{"compound": "InAlN2", "space_group": "P3m1", "system": "under biaxial strain of -1% in the (11-20) plane", "method": "OFR2", "mean atomic volume [Å^3/atom]": 12.8}
{"compound": "BN", "space_group": "P-6m2", "system": "at 4.5 GPa", "experiment": "BN (F-43m) at ambient pressure: volume 5.91 Å³/atom (diffraction)", "method": "rev-vdW-DF2", "mean atomic volume [Å^3/atom]": 8.1}
{"compound": "ZnAl4Sb4S", "space_group": "R3m", "method": "PET-OMat-S (machine-learned potential)", "remark": "without LO-TO splitting", "ω_max(Γ) [1/cm]": 420}
{"compound": "TaPtS3Se", "space_group": "P3m1", "method": "rVV10", "c33 [GPa]": 41.38, "c44 [GPa]": 15.46, "Voigt-Reuss-Hill Poisson ratio ν_VRH": 0.252}
{"compound": "YAlF6", "space_group": "Fm-3m", "system": "under biaxial strain of +3% in the (001) plane", "method": "mBEEF", "mean atomic volume [Å^3/atom]": 16.5}
{"compound": "Y2Sc6N", "space_group": "Fm-3m", "method": "HSE06", "remark": "doubtful: it includes the strain energy of another functional's geometry", "enthalpy of formation [eV/atom]": -0.28}
{"compound": "Fr2CuBr5", "space_group": "P4/mmm", "method": "r2SCAN", "remark": "without LO-TO splitting", "ω_max(Γ) [1/cm]": 233}
{"compound": "La2Pd2PAsO2", "space_group": "P4mm", "method": "PBEsol+DMFT", "largest persistent d-electron local moment in the paramagnet [μ_B]": 0.021, "maximum short-time (τ = 0) d-shell moment [μ_B]": 0.742, "ratio of the quasiparticle effective mass to the band mass": 1.012}
{"compound": "CdZn2S2Se", "space_group": "R3m", "method": "HSE06", "theoretical lowest direct bandgap [eV]": 1.771}
{"compound": "MgLi2SiTe4", "space_group": "I-42m", "system": "uniaxial ε_[100] = +2%, ε⊥ = 0", "method": "HSE06", "theoretical lowest direct bandgap [eV]": 2.249}
{"compound": "Ta3Nb3Pt2", "space_group": "R32", "method": "LAK", "remark": "doubtful: it includes the strain energy of another functional's geometry", "enthalpy of formation [eV/atom]": -0.47}
{"compound": "MgLi2SnS4", "space_group": "I-42m", "method": "HSE06", "theoretical VBM–CBM gap [eV]": 3.38}
{"compound": "Sc2AlN3", "space_group": "Cmcm", "method": "PBEsol", "conduction-band effective mass [m_e]": 0.25}
{"compound": "La2CuAgGe2", "space_group": "P-6m2", "method": "r2SCAN+SOC", "enthalpy of formation [eV/atom]": -0.72}
{"compound": "HfZr2TiO8", "space_group": "I-42m", "system": "+2% biaxial strain in (001), no Poisson relaxation", "method": "HSE06", "theoretical VBM–CBM gap [eV]": 5.14}
{"compound": "Rb2CuF5", "space_group": "P4/mmm", "method": "PBEsol", "remark": "not the ground state; doubtful", "lowest zone-center optical phonon frequency (negative if imaginary) [1/cm]": 66.31}